r2SCAN meta-GGA gives monoclinic O$_6$PdSr$_2$Y in P2$_1$/c a logarithmic volume derivative of the magnetic moment of 0.12 and a bulk modulus −V(∂P/∂V) of 143 GPa. r2SCAN+rVV10 gives tetragonal Br$_7$Hg$_2$K$_2$Rb in I4/mmm a ⟨q$_{Bader}$⟩(Rb) of 0.88 e, a ⟨q$_{Bader}$⟩(K) of 0.88 e, a ⟨q$_{Bader}$⟩(Hg) of 0.75 e and a ⟨q$_{Bader}$⟩(Br) of -0.59 e. r2SCAN+U gives monoclinic MgCm$_2$VO$_6$ in C2/m a heat of formation of -3.21 eV per atom. r2SCAN+rVV10 gives monoclinic Ba$_3$Ga$_2$Te$_6$ in C2/c a first-neighbor distance r(Ga–Te) of 2.59 angstrom and a first-neighbor distance r(Ba–Te) of 3.45 angstrom. r2SCAN+U+rVV10 shifted to the HSE06 gap predicts that monoclinic Br$_8$Ga$_2$Mn$_3$ in C2/m has a zero-frequency electronic refractive index of 2.04, a clamped-ion dielectric permittivity ε(∞) of 4.14, an index of refraction n for 589 nm light of 2.11, a Δn(λ → ∞) of 0.059, a birefringence at 589 nm of 0.073 and an Abbe number (ν$_d$) of 18. r2SCAN meta-GGA gives 121Sb Mössbauer spectroscopy of tetragonal chromium antimonate in I4$_1$md a Sb Mössbauer isomer shift with respect to InSb of 7.92 mm/s, a quadrupole coupling eQV_zz at the Sb site of 2.72 mm/s, a zz component of the Sb electric-field-gradient tensor in its principal axis system of -6.20 ×10²¹ V/m² and an asymmetry parameter η of the Sb EFG tensor of 0.92. r2SCAN meta-GGA predicts that Zr2Ti in Pnma has an unscreened Drude plasma energy of 2.32 eV, a minimum Drude plasma frequency over polarization directions of 2.05 eV, a lowest plasmon excitation energy of 16.02 eV, a −ε′/ε″ (633 nm) of 0.18, an absorptance averaged over the solar spectrum in the opaque limit of 36 % and a T$_{vis}$ of a 10 nm film of 17 %. r2SCAN meta-GGA predicts that monoclinic Ag$_2$Cr$_2$NiSe$_6$ in C2/m has a bulk modulus −V(∂P/∂V) of 51.1 GPa. r2SCAN+U+rVV10 gives CuSO4 in Pban a heat of formation of -1.23 eV per atom. As measured, CuSO4 (orthorhombic, Pnma) has a formation enthalpy of -771.4 kJ/mol. r2SCAN meta-GGA gives tetragonal CaCu$_4$In$_8$ in I4/mmm a free-carrier plasma frequency of 4.95 eV, a r.m.s. Fermi speed of 7.85 ×10⁵ m/s, a figure of merit ρ$_{0λ}$ of 17.2 ×10⁻¹⁶ Ω m², a minimum unscreened plasma frequency of 4.92 eV, an ω$_p$,max of 5.02 eV and a product of resistivity and electron mean free path along the most favourable axis of 16.6 ×10⁻¹⁶ Ω m². r2SCAN meta-GGA predicts that cubic Mn$_5$Mo in F$\bar{4}$3m has a heat of formation of 0.14 eV per atom. r2SCAN meta-GGA predicts that BaLaPd2In4 in Amm2 has a real part ε$_1$ of the complex permittivity for 633 nm light of 0.05 and an imaginary permittivity ε″ at 633 nm of 22. r2SCAN meta-GGA predicts that cubic CuGeIr$_2$ in Fm$\bar{3}$m has a bulk modulus B$_0$ of 263 GPa. r2SCAN shifted to the HSE06 gap gives orthorhombic Li$_2$MgS$_4$Si in Pmn2$_1$ a threshold energy for direct absorption of 1 per micrometer of 4.92 eV, a theoretical optical absorption onset relative to E$_g$ of 0.43 eV, a threshold energy for direct absorption of 10 per micrometer of 5.54 eV, an optical absorption coefficient for vertical transitions at a wavelength of 589 nm of 0.00 per μm and a theoretical maximum power conversion efficiency of a 0.5 μm thick solar cell from direct absorption of 0.0 %. r2SCAN meta-GGA gives orthorhombic Ba$_2$HO$_{10}$Ru$_3$ in P2$_1$2$_1$2$_1$ a μ$_{0M}$ of 0.16 T. r2SCAN meta-GGA predicts that ZnO in I4cm has a volume of 13.2 A^3/atom. In the lab, ZnO (P63mc) shows a volume of 11.80 Å³/atom (diffraction).